First-principles data

In experiments on Nb2O5 (P2/m), the shear modulus is 58.5 GPa (polycrystal, 295 K, sonic resonance). In experiments on Nb2O5 (phase not stated), the Young's modulus is 171 GPa (ceramic, 298 K, extrapolated to zero porosity). According to r2SCAN, Nb2O5 in #107 has a shear modulus G of 64 GPa and a Young's modulus of 170 GPa.

According to r2SCAN, Ba23HgSb8(BO3)8 in P3m1 has a shear modulus G of 26 GPa and a Young's modulus of 65 GPa.

According to r2SCAN, TiW2Au in #131 has an atomic volume of 16 Å³/atom.

At the r2SCAN level, NaTh2N3 in #194 shows a magnetic moment of 0.0 μB/atom.

At the r2SCAN+U level, CuMg15Ni16O32 in #139 shows an E_f of -2.1 eV atom⁻¹.

According to LDA, Tc4GeAs6Te in #6 has an E_f of -0.2 eV atom⁻¹.

At the r2SCAN level, the Ni4CuGa3 (321) surface in #229 (no spin) shows a surface energy per unit area of 1.7 J/m^2.

According to HSE06+D3, Bi2OSe2 in #129 has an E_f of -0.7 eV atom⁻¹.

According to r2SCAN, KV2O5 in #14 has a density of 2.82 g/cm³, an energy above the convex hull of competing phases of 30 meV atom⁻¹ and a cohesive energy per atom of 5.62 eV atom⁻¹.

According to r2SCAN+rVV10, Pd2Cd3 in C2/m has a density of 10.54 g/cm³, an energy above the convex hull of competing phases of 86 meV atom⁻¹, a cohesive energy per atom of 2.88 eV atom⁻¹ and a total DOS at the Fermi energy of 0.35 per eV per atom.

At the LDA level, Lu2Sc4WN8 in #12 shows a bulk elastic modulus of 196 GPa.

According to r2SCAN, BaLaY4O8 in Pmc21 has a magnetic moment of 0.0 μB/atom.

At the a hydrogen-like model (on r2SCAN+rVV10's band mass) level, Cl on S's site in Bi2TeS2 in R3m (remark: a hydrogen-like estimate) shows a HSE06 trap depth of the deepest defect level, relative to the nearest band edge of 0.00 eV and a Cl donor level below the conduction band minimum (HSE06) of 0.00 eV.

According to r2SCAN+rVV10, the (111) surface of LiCl·H2O in Pmma has a surface energy per unit area of 0.3 J/m^2.

At the r2SCAN level, the (10-17) surface of MgNi7Ge4O16 in R-3m (remark: may be polar) shows a surface energy per unit area of 1.8 J/m^2.

According to r2SCAN, the LaIr2Ge2 (103) surface in #129 has a surface energy per unit area of 1.4 J/m^2.

At the r2SCAN level, Pt4Al in #87 shows an E_f of -0.5 eV atom⁻¹.

According to PBEsol, WPtAg in #129 has a density of 17.18 g/cm³, an energy above the convex hull of competing phases of 54 meV atom⁻¹ and a total DOS at the Fermi energy of 0.39 per eV per atom.

At the r2SCAN level, KCr24S36 in #164 (remark: the magnetic order is undecided) shows a largest atomic magnetic moment of 2.73 μB, a saturation magnetization of 0.33 T, a magnitude of the spin polarization at the Fermi level of 100 % and an E(lowest non-FM order) − E(FM) of -10 meV per magnetic atom.

According to r2SCAN, CoSbS3 in #148 has a density of 4.27 g/cm³, an energy above the convex hull of competing phases of 91 meV atom⁻¹ and a cohesive energy per atom of 3.55 eV atom⁻¹.

At the r2SCAN level, Nb3Si2 in P4/mbm shows a density of 7.01 g/cm³, an energy above the convex hull of competing phases of 16 meV atom⁻¹, a cohesive energy per atom of 6.43 eV atom⁻¹ and a total DOS at the Fermi energy of 0.66 per eV per atom.

At the r2SCAN level, Ba5(AsO4)3F apatite shows a magnetic moment of 0.0 μB/atom.

According to r2SCAN, Zr4TiAgIn2 in #140 has a theoretical bandgap of 0.0 eV.

According to r2SCAN+rVV10, Na4Ag2SnCl8 in #139 has a magnetic moment of 0.0 μB/atom.

According to r2SCAN, the (11-20) surface of Zr4CuAl7 in R-3m has a surface energy per unit area of 1.9 J/m^2.

According to PBEsol ΔSCF, scaled to measurement, Cs2CaI4 in I4/mmm has an estimated lowest 4f→5d absorption energy of Ce³⁺ of 3.21 eV.

According to r2SCAN, YScGa2 in Cmcm has a bulk elastic modulus of 75 GPa.

At the PBEsol level, L21 Ru2VGe shows a shear modulus G of 118 GPa and a Young's modulus of 308 GPa.

According to r2SCAN+rVV10, GdHg3Cd12PS15 in #160 has an E_f of -0.7 eV atom⁻¹.

At the r2SCAN level, V5Mn4Fe2 in #123 shows an E_f of -0.2 eV atom⁻¹.

At the r2SCAN+rVV10 level, TiSb2 in #12 shows a density of 7.24 g/cm³, an energy above the convex hull of competing phases of 118 meV atom⁻¹, a cohesive energy per atom of 3.84 eV atom⁻¹ and a total DOS at the Fermi energy of 0.34 per eV per atom.

At the r2SCAN+rVV10 level, the (501) surface of SnGe4 in I41/a shows a surface energy per unit area of 1.2 J/m^2.